Calculated properties

Compound; Symmetry; System; Method; Remark; Result; observed
cubic TiSrO3; Pm-3m, cubic; -; DFT-r2SCAN; -; average volume per atom 11.9 Å^3/atom; volume 11.85 Å³/atom (diffraction)
Zn2SrP2; P-3m1, trigonal; +4.5% shear, axes [11-20] and [0001]; DFT (LDA); doubtful; CBM effective mass 0.37 mₑ; -
ordered GaP0.125As0.75Sb0.125; Pmm2, orthorhombic; under biaxial strain of +2% in the (001) plane; GLLB-SC; -; CBM effective mass 0.04 mₑ; -
SnSi5C6; P31m, trigonal; -; GFN1-xTB (tight binding); -; "second-order elastic constant C13 81.09 GPa; second-order elastic constant C33 434.6 GPa; second-order elastic constant C44 94.25 GPa; Hill-averaged Poisson ratio 0.246; empirical Vickers hardness estimate 17.83 GPa; polycrystalline P-wave velocity 9.405 km/s"; -
Cr2Sc; P63/mmc, hexagonal; -; SCAN; doubtful: it includes the strain energy of another functional's geometry; formation enthalpy 0.21 eV per atom; -
ordered In0.5Al0.25Ga0.25N; P3m1, trigonal; -; DFT-PBEsol; -; "a-axis length 3.330 Å; unit-cell parameter c 10.95 Å; density 6.037 g/cm^3; mean NN distance 1.973 Å"; -
ordered CdBiS2I0.5Br0.5; Cm, monoclinic; under biaxial strain of +1.2% in the (001) plane; PBEsol+D3(BJ); -; calculated electronic band gap 1.55 eV; -
Mo3TaS7Te; Cm, monoclinic; -; PBE+D3(BJ); -; average volume per atom 18.5 Å^3/atom; -
Ni3NaC; P6/mmm, hexagonal; -; DFT-PBE; -; average volume per atom 11.4 Å^3/atom; -
ordered In0.5Ga1.5O3; Cm, monoclinic; -; DFT-PBEsol; doubtful; "a-axis length 11.46 Å; unit-cell parameter c 6.750 Å; longest center-to-vertex distance in the Ga coordination polyhedron 2.159 Å"; -
Mo2WNbSe8; P3m1, trigonal; at 6 gigapascals; GFN1-xTB (tight binding); -; electronic density of states near the Fermi level (within about 0.4 eV) 0.288 states/eV per atom; -
SnPbTe2; P4/mmm, tetragonal; [001] axis strained uniaxially by +1.6%; DFT-r2SCAN; -; "a-axis length 4.564 Å; unit-cell parameter c 6.561 Å; density 7.061 g/cm^3; mean NN distance 3.227 Å; min. Pb–1NN distance 3.227 Å; longest center-to-vertex distance in the Pb coordination polyhedron 3.281 Å"; -
Al6N5P; P3m1, trigonal; -; PET-OMat-S (machine-learned potential); without LO-TO splitting; top zone-centre optical mode 810 1/cm; -
Ni2BaP2; I4/mmm, tetragonal; +2% (001) biaxial strain, out-of-plane dimension fixed; DFT (LDA); -; electronic density of states near the Fermi level (within about 0.2 eV) 0.735 states/eV per atom; -
ordered GeS0.25Se0.25Te0.5; Pm, monoclinic; under biaxial strain of -1.5% in the (010) plane; DFT-PBEsol; -; average volume per atom 23.2 Å^3/atom; -
Zr2V3W4Mo; Cmm2; +3% uniaxial strain along [010], other dimensions held; DFT-r2SCAN; -; "mean NN distance 2.626 Å; min. V–1NN distance 2.537 Å; longest center-to-vertex distance in the V coordination polyhedron 3.162 Å"; -
RhCo3; Pm-3m; -; DFT-PBE; -; "electronic density of states near the Fermi level (within about 0.2 eV) 1.319 states/eV per atom; mean carrier speed at the Fermi energy 2.824 10⁵ m/s; spin polarization near E_F -53.63 %; maximum spin magnetic moment on a single atom 1.814 μB; energy difference ΔE with respect to the Cmmm phase -8.06 meV/atom"; -
B2 ZnAu; -; -; PBE+D4; without LO-TO splitting; top zone-centre optical mode 158 1/cm; -
ordered InP0.5As0.5; P-4m2, tetragonal; under biaxial strain of +1.5% in the (001) plane; PET-OMAD-S (machine-learned potential); -; average volume per atom 27.1 Å^3/atom; -
Ru2VO6; C2/c, monoclinic; -; PBE+U; -; "a-axis length 15.52 Å; b 4.615 Å; unit-cell parameter c 5.442 Å; interaxial angle β in the conventional cell 95.00 degrees"; -
Ga2InSc3N6; Cm, monoclinic; -; DFT-PBE; -; calculated E_g^dir 1.460 eV; -
ordered PtNiGe0.5Si1.5; Pm, monoclinic; under biaxial strain of +1% in the (010) plane; PET-OMat-S (machine-learned potential); -; average volume per atom 14.2 Å^3/atom; -
ordered Sn0.25Si0.75O2; Cmmm, orthorhombic; ordered variant in Cmmm; DFT-HSE06; -; calculated electronic band gap 4.99 eV; -
LiBrF6; R-3; -; DFT-PBEsol; -; K_0 8 GPa; -